Computed values

| formula | symmetry | system | method | remark | result | measured |
|---|---|---|---|---|---|---|
| CaZn5O6 | P31m, trigonal | - | MACE-MPA-0 (machine-learned potential) | without LO-TO splitting | highest zone-center phonon frequency 523 cm-1 | - |
| ScAlGaN3 | Cm | - | GGA-PBEsol | - | theoretical smallest direct gap 2.917 eV | - |
| MgCdZn2S4 | Amm2 | - | SevenNet-l3i5 (machine-learned potential) | - | shear modulus (Hill average) 15.98 GPa; Young's modulus (Hill average) 43.62 GPa | - |
| zinc-blende GaAs | F-43m | - | MS2 | - | theoretical band gap 0.85 eV | band gap = 1.43 eV (bulk) |
| SrLuCuS3 | Cmcm, orthorhombic | biaxially strained by +3% in the (001) plane, cell otherwise fixed | GGA-PBE | - | energy relative to the unstrained cell 15.77 meV/atom; mean in-plane stress, positive in tension 3.856 GPa | - |
| NbN | Fm-3m, cubic | - | GGA-PBEsol | - | volume 10.5 Å³/atom | volume = 10.50 Å³/atom (diffraction) |
| TaMo2CrN4 | P3m1, trigonal | under 3 GPa pressure | GGA-PBEsol | doubtful | lattice constant a 2.831 Å; lattice constant c 10.99 Å; density 10.47 g/cm³; mean distance to the nearest neighbour 2.117 Å; shortest distance from Mo to its first shell of neighbours 2.125 Å; longest distance from Mo to its first shell of neighbours 2.199 Å | - |
| Na2GeO3 | Cmc21 | on the lattice of Na2SiO3 | HSE06@PBE | - | theoretical smallest direct gap 5.312 eV | - |
| CsGeI3 | R3m | - | MACE-MPA-0 (machine-learned potential) | - | shear modulus (Hill average) 5.89 GPa; Young's modulus (Hill average) 15.07 GPa; elastic constant C11 20.31 GPa; elastic constant C12 7.43 GPa; elastic constant C13 7.91 GPa; elastic constant C33 15.91 GPa | - |
| B2 PdCu | - | - | AM05 | - | Poisson's ratio (Hill average) 0.367 | - |
| B20 CoSi | P213 | +3.6% biaxial strain in the (001) plane, other dimensions held | GFN1-xTB (tight binding) | without LO-TO splitting | highest zone-center phonon frequency 357 cm-1 | unstrained CoSi (P213): highest zone-centre phonon = 420 cm⁻¹ (single crystal, infrared reflectivity) |
| AgGaSSe | Cm | on the lattice of InGaSSe | r2SCAN+D3(BJ) | - | density of states within about 0.2 eV of the Fermi level 0.489 states/eV per atom; mean Fermi velocity 3.087 10⁵ m/s | - |